Formula, Symmetry, Theory, Mean atomic volume [Å3/atom], lab value
AuTeI, P21/c, optB86b-vdW, 32.6, volume 32.36 Å³/atom (diffraction)